Simulation summary

When Al4CuIr5 [P4/mmm] is calculated with MACE-MPA-0 (machine-learned potential), the volume per atom is 13.5 Å3/atom.
When InPS2Se2 [P1] is calculated with HSE06 hybrid DFT, the volume per atom is 27.4 Å3/atom.
When GeF4 (germanium tetrafluoride) [I-43m] is calculated with HSE06+D3 (remark: doubtful: two programs disagree under rev-vdW-DF2), the volume per atom is 16.4 Å3/atom. As measured, it has a volume of 16.50 Å³/atom (diffraction).
We ran SevenNet-l3i5 (machine-learned potential) on ordered Ge5Sn1.5Si0.5C [Cm] (+3.6% uniaxial strain parallel to [010]) and found that its volume per atom is 22.6 Å3/atom.
We ran DFT (PBEsol) on CaCrMg2Se4 [Fmmm] (remark: not the ground state; doubtful: it relaxed to a cell whose proportions differ from the given one's by over 8%) and found that its volume per atom is 21.0 Å3/atom.
When CN3NbZr3 [Amm2] is calculated with HSE06 hybrid DFT, the volume per atom is 11.8 Å3/atom.
When Al3Ga3S6Se2Te [Cm] ((001) in-plane biaxial strain of +2%) is calculated with r2SCAN meta-GGA, the volume per atom is 24.2 Å3/atom.
We ran r2SCAN meta-GGA on TiRhAgAl [I-4m2] and found that its volume per atom is 15.2 Å3/atom.
When Co2Fe5Pd [I-4m2] ((001) in-plane biaxial strain of +0.5%) is calculated with DFT (PBEsol), the volume per atom is 11.7 Å3/atom.
When ordered Hf0.5Ti0.5SiC2 [P3m1] is calculated with PET-OMat-S (machine-learned potential), the volume per atom is 12.6 Å3/atom.
When BNi3Sr [Imma] is calculated with GAM, the volume per atom is 15.3 Å3/atom.
When AlCo2Cu2Ir [Imm2] (at 3 GPa) is calculated with DFT (PBEsol), the volume per atom is 12.0 Å3/atom.
We ran MS2 on Li2Ge2Te3 [C2/m] and found that its volume per atom is 27.9 Å3/atom.
When Hf2Ir6NbSc3 [Cmmm] is calculated with r2SCAN meta-GGA, the volume per atom is 16.8 Å3/atom.
We ran r2SCAN meta-GGA on InLa2O2 [I4/mmm] ((001) in-plane biaxial strain of -0.8%) and found that its volume per atom is 24.3 Å3/atom.
When Cu4ScInAl2S4Se4 [C2] (+1% biaxial strain in the (100) plane) is calculated with CHGNet 0.3.0 (machine-learned potential), the volume per atom is 21.8 Å3/atom.
We ran rVV10 on TiSn4 [Cmmm] and found that its volume per atom is 26.5 Å3/atom.
We ran DFT (PBEsol) on Bi2Cr2Ra [I4/mmm] (at 1 GPa) and found that its volume per atom is 27.5 Å3/atom.
When Hf2VSn [P4/mmm] is calculated with DFT (PBEsol), the volume per atom is 19.0 Å3/atom.
When Mn2Au5Si [Pbam] is calculated with PET-OMat-S (machine-learned potential), the volume per atom is 16.8 Å3/atom.
We ran PET-OMat-S (machine-learned potential) on L12 GaPt3 and found that its volume per atom is 15.3 Å3/atom. When GaPt3 (P4/mbm) is measured, the volume is 14.76 Å³/atom (diffraction).
We ran r2SCAN meta-GGA on NbSi4Ti2V [Pmmm] ((010) in-plane biaxial strain of -4.5%) and found that its volume per atom is 13.6 Å3/atom.
When Hf2SnGeO8 [I-4m2] is calculated with PET-OMAD-S+D3(BJ) (machine-learned potential), the volume per atom is 12.1 Å3/atom.
We ran PBEsol+D3(BJ) on AlKSe2 [I4/mcm] ((001) in-plane biaxial strain of -1.2%) and found that its volume per atom is 23.2 Å3/atom.